When Tl₂BaGeTe₄ [P4̄2₁c, #114] is calculated with r²SCAN, the volume is 35.8 Å³/atom.

When the (111) surface of Co2TiGe [Fm-3m] is calculated with r²SCAN, the surface energy is 2.54 J/m^2.

When Ge₅Te₃ [P3̄m1, #164] is calculated with r2SCAN+rVV10, the net magnetization is 0.00 μB per atom.

We ran r2SCAN+rVV10 on LaSnTaO₆ [Pc, #7] and found that its enthalpy of formation is -2.99 eV/atom.

When CaNiPd4 [P-6m2] is calculated with r²SCAN, the G-modulus is 48 GPa and the elastic modulus is 128 GPa.

We ran r²SCAN on BeIn₂GeSb₄ [I4̄, #82] and found that its density is 5.54 g/cc, its ΔE vs. competing phases is 25 meV atom⁻¹ and its atomization energy per atom is 2.94 eV/atom.

When Mn₂O(PO₄) [C2/c, #15] is calculated with HSE06, the volume is 11.5 Å³/atom.

We ran r2SCAN+U on CuSiO₃ [Pbam, #55] and found that its volume is 11.5 Å³/atom. Measurements on CuSiO3 (R-3) find a volume of 15.50 Å³/atom (diffraction).

We ran r²SCAN on the (010) surface of Mo3Ni2Si3 [Cmcm] (no spin) and found that its E_vac − EF is 4.67 eV.

We ran r2SCAN+U on MnAlO₂(BO₃) [P2₁/c, #14] and found that its enthalpy of formation is -2.56 eV/atom.

When SrZn₂MoN₄ [I4̄2d, #122] is calculated with r²SCAN, the net magnetization is 0.00 μB per atom.

We ran r²SCAN on MnP [P6₃/mmc, #194] and found that its G-modulus is 70 GPa and its elastic modulus is 166 GPa.

We ran r2SCAN+rVV10 on KLiNb₂O₄ [P3̄m1, #164] and found that its net magnetization is 0.00 μB per atom.

When Cd2AlAsS2 [Pmn21] is calculated with r2SCAN+rVV10, the G-modulus is 24 GPa and the elastic modulus is 63 GPa.

We ran r²SCAN on YB [Cmcm, #63] and found that its volume is 18.5 Å³/atom.

We ran r²SCAN on Ru3Pt3Ga [P-1] and found that its ΔE vs. competing phases is 44 meV atom⁻¹, its atomization energy per atom is 5.77 eV/atom and its Fermi-level density of states is 0.70 per eV per atom.